Simulation summary

sarcopside-type Ni3(PO4)2 in P21/c, at 300 K by r2SCAN+U → lattice thermal conductivity (κ_l) along [100] 7.3 W/m-K, lattice thermal conductivity along the b axis 10 W/m-K, lattice thermal conductivity κ_l in the c direction 7.9 W/m-K
GeSe2 in Fdd2 by r2SCAN + SOC (remark: The holes are so heavy that they may hop rather than move in bands, which the calculation assumes) → undoped conductivity σ divided by scattering time τ at 900 K 0.00014 ×10¹⁸ per Ω m s
cotunnite-type CaF2 by DFT-r2SCAN → average linear thermal expansion coefficient at 100 K 10.2 ppm/°C, average linear thermal expansion coefficient at 200 K 17.3 ppm/°C, average linear thermal expansion coefficient at room temperature 19.8 ppm/°C, average linear thermal expansion coefficient at 400 K 21.0 ppm/°C, average linear thermal expansion coefficient at 500 K 21.0 ppm/°C [experimental value: CaF2 (Fm-3m): linear thermal expansion coefficient = 18.7 10⁻⁶/K]
Al11O15N in P1, temp. 600 K by DFT-r2SCAN → lattice thermal conductivity (κ_l) along [100] 12 W/m-K, lattice thermal conductivity along the b axis 13 W/m-K, lattice thermal conductivity κ_l in the c direction 12 W/m-K
ZnCdMg2O4 in I-42m, holes by r2SCAN + SOC → Seebeck coefficient at room temperature and a carrier concentration of 1e+18 cm⁻³ 680 μV/K, Seebeck coefficient at room temperature and a carrier concentration of 1e+19 cm⁻³ 482 μV/K, Seebeck coefficient at room temperature and a carrier concentration of 1e+20 cm⁻³ 288 μV/K, Seebeck coefficient at room temperature and a carrier concentration of 1e+21 cm⁻³ 124 μV/K
ReCoSr2O6 in R-3 by r2SCAN+U → V/N 12.3 Å^3/atom [experimental value: ReCoSr2O6 (I4/m): volume = 12.30 Å³/atom (diffraction)]
CsAs4F13 in I-4 by DFT-r2SCAN → c_v at 298 K 0.557 J/(g K)
ZnCu2SiSe3S in Cm by DFT-r2SCAN → V/N 20.3 Å^3/atom